Simulation summary

tetragonal ScTiZr₆Cu₄ [I4mm] (+2.4% (001) biaxial strain, out-of-plane dimension fixed) was studied in r2SCAN meta-GGA, where its average nearest-neighbor distance ⟨dNN⟩ equals 2.857 Å, its shortest bond length from Sc to its first coordination sphere equals 2.756 Å and its longest Sc–neighbour distance in the first coordination sphere equals 2.756 Å.
Within r2SCAN meta-GGA, monoclinic ordered InSb₀.₇₅P₀.₂₅ [Cm] (uniaxial strain ∥ [001]: +2%) (remark: doubtful: differences from other cells or methods may come from unequal k-meshes, smearings or other settings) is found to have a minimum optical phonon frequency ω_min at the Γ point (imaginary modes negative) of 30.65 cm⁻¹.
rhombohedral ordered Mg₀.₆Zn₀.₄Se [R3̄m] was studied in DFT (PBEsol) (remark: doubtful), where its static k value equals 32.
Within MACE-MPA-0 (machine-learned potential), rhombohedral ordered Sr₀.₅Ca₀.₅TiO₃ [R3] is found to have an enthalpy of mixing ΔH_mix from the R3̄ end members CaTiO₃ and SrTiO₃ of 1.007 meV atom⁻¹.
Within rSCAN, orthorhombic IrGe [Pnma] (constrained to the IrSi lattice) is found to have a density of electronic states g(E) within roughly 0.2 eV on either side of the Fermi level of 0.411 states/eV per atom.
Within r2SCAN+SOC, orthorhombic ScCu₄Ga [Cmmm] is found to have a volume per atom of 14 Å3/atom.
monoclinic ordered Rb₀.₅K₁.₅ZnAsH [Pm] (-3.6% strain along [001], no Poisson relaxation) was studied in r2SCAN meta-GGA, where its static k value equals 9.
Within HSE06 hybrid DFT, rhombohedral ordered Al₀.₆Ga₀.₄As [R3m] is found to have a theoretical band gap of 1.9 eV.
Within HSE12s, Ca2Rh3As [R-3m] (-1% biaxial strain in the (0001) plane) is found to have a volume per atom of 17 Å3/atom.
In experiments on CuAl2 (I4/mcm), the volume is 14.96 Å³/atom (diffraction). fluorite-type copper dialuminide was studied in r2SCAN meta-GGA, where its volume per atom equals 16 Å3/atom.
2H-tungsten(IV) telluride was studied in DFT-LDA (remark: without LO-TO splitting), where its highest optical phonon frequency at Γ equals 248 cm⁻¹.
orthorhombic Sr₂Cu₃O₅ [Cmmm] was studied in PET-OMat-S (machine-learned potential) (remark: without LO-TO splitting), where its highest optical phonon frequency at Γ equals 544 cm⁻¹.
rhombohedral ordered SnGe₁.₅Si₀.₅N₄ [R3m] (uniaxial strain ∥ [0001]: +1.5%) was studied in PET-OMat-S (machine-learned potential), where its mean κ_lat (T = 300 K) equals 7.902 W/m-K, its lattice thermal conductivity perpendicular to the c axis at 300 K equals 8.245 W/m-K, its c-axis κ_lat at 300 K equals 7.217 W/m-K and its Tr(κL)/3 at 300 K with zero isotopic mass variance equals 8.084 W/m-K.
TaNbP2 [Pmm2] (-0.75% biaxial strain in the (010) plane) was studied in HSE06 hybrid DFT, where its volume per atom equals 15 Å3/atom.
Within MACE-MPA-0 (machine-learned potential), cubic CoSnSi [F4̄3m] (remark: without LO-TO splitting) is found to have a highest optical phonon frequency at Γ of 257 cm⁻¹.
Within SevenNet-0+D3(BJ) (machine-learned potential), monoclinic AgSe₂O₅ [C2/c] is found to have a volume per atom of 16 Å3/atom.